Simulation summary

## Li$_2$Ag$_3$In$_3$ (Cm, #8), +1.5% biaxial strain in the (001) plane
PBE results
cell volume per atom: 20 A^3/atom

## cubic NaTaO3 (Pm-3m), +1.5% uniaxial strain along [001]
SevenNet-0+D3(BJ) (machine-learned potential) results
cell volume per atom: 13 A^3/atom
lab value: unstrained NaTaO3 (Pm-3m): volume = 12.15 Å³/atom (diffraction)

## H$_2$CdSnO$_4$ (Pm, #6)
MACE-MPA-0 (machine-learned potential) results
cell volume per atom: 11 A^3/atom

## CoGe (Pm$\bar{3}$m, #221)
r2SCAN results
cell volume per atom: 12 A^3/atom

## rock-salt ZnO (Fm-3m)
LDA results
cell volume per atom: 9 A^3/atom
lab value: ZnO (P63mc): volume = 11.80 Å³/atom (diffraction)

## Sc$_2$Cd$_3$SnO$_8$ (Cm, #8), +2% uniaxial strain along [001]
r2SCAN results
cell volume per atom: 14 A^3/atom

## o-HfO$_2$ (Pca2$_1$, #29)
revPBE results
cell volume per atom: 12 A^3/atom
lab value: HfO2 (P21/c): volume = 11.53 Å³/atom (diffraction)

## Zr8N5 (P-4m2)
PBEsol results
cell volume per atom: 15 A^3/atom

## KNaF$_2$ (R$\bar{3}$m, #166)
PBE+D3(BJ) results
cell volume per atom: 16 A^3/atom

## MgCdNi$_4$O$_8$ (F$\bar{4}$3m, #216)
CHGNet 0.3.0 (machine-learned potential) results
cell volume per atom: 11 A^3/atom

## Ge$_2$SbGaTe$_5$ (P3m1, #156), -0.8% biaxial strain in the (0001) plane
rev-vdW-DF2 results
cell volume per atom: 28 A^3/atom

## NbMoO5 (Amm2), -1.5% uniaxial strain along [001]
SevenNet-0 (machine-learned potential) results
cell volume per atom: 14 A^3/atom

## In$_4$PAsSb$_2$ (Cm, #8), +1% biaxial strain in the (001) plane
PBEsol results
cell volume per atom: 31 A^3/atom

## CdZnS$_2$ (P$\bar{4}$m2, #115)
PBE results
cell volume per atom: 23 A^3/atom

## NaLiSO (P3m1, #156), at 20 GPa
PBE results
cell volume per atom: 12 A^3/atom

## Co$_2$CO (P$\bar{6}$m2, #187)
PBE results
cell volume per atom: 8 A^3/atom

## Ag$_2$TaNbO$_6$ (R$\bar{3}$, #148)
r2SCAN results
cell volume per atom: 12 A^3/atom

## CeFeCoGe$_2$ (I$\bar{4}$m2, #119), +2% biaxial strain in the (001) plane
PET-OMat-S (machine-learned potential) results
cell volume per atom: 17 A^3/atom

## LiAuO (Fddd, #70), -2.25% uniaxial strain along [100]
optB88-vdW results
remark: doubtful: it relaxed to a cell whose proportions differ from the given one's by over 8%
cell volume per atom: 13 A^3/atom

## Ti$_3$MoS$_8$ (P$\bar{6}$m2, #187), +2.4% uniaxial strain along [11-20]
PBE+D3(BJ) results
cell volume per atom: 18 A^3/atom

## Mg$_2$MoC$_2$F (P$\bar{6}$m2, #187)
PET-MAD-S 1.6 (machine-learned potential) results
cell volume per atom: 12 A^3/atom

## W4GeSi7 (Pm), -1.6% biaxial strain in the (001) plane
MACE-MPA-0 (machine-learned potential) results
cell volume per atom: 13 A^3/atom

## LaLuAl2O6 (R32)
PBE results
cell volume per atom: 11 A^3/atom

## WSi$_2$C$_3$ (P3m1, #156)
PBEsol results
cell volume per atom: 11 A^3/atom

## TaSnSi$_8$C$_{10}$ (R3m, #160)
GFN1-xTB (tight binding) results
cell volume per atom: 12 A^3/atom

## Hg$_2$SSe (Pmn2$_1$, #31)
Stillinger-Weber (force field) results
cell volume per atom: 27 A^3/atom

## ZnAl$_2$S$_2$Se$_2$ (Cmm2, #35)
LDA results
cell volume per atom: 21 A^3/atom

## Zr2Ir (I4/mcm)
r2SCAN results
cell volume per atom: 20 A^3/atom

## GeSi$_3$ (Pmn2$_1$, #31), +0.75% biaxial strain in the (001) plane
GFN1-xTB (tight binding) results
cell volume per atom: 23 A^3/atom

## BaSr$_2$Ru$_3$O$_9$ (P4/mmm, #123), -0.5% biaxial strain in the (100) plane
PBEsol results
cell volume per atom: 12 A^3/atom

## W$_4$SSe$_7$ (P3m1, #156), +2.4% biaxial strain in the (0001) plane
GFN1-xTB (tight binding) results
cell volume per atom: 19 A^3/atom

## 4H-SnS2 (P63mc)
PBE+D3(BJ) results
cell volume per atom: 23 A^3/atom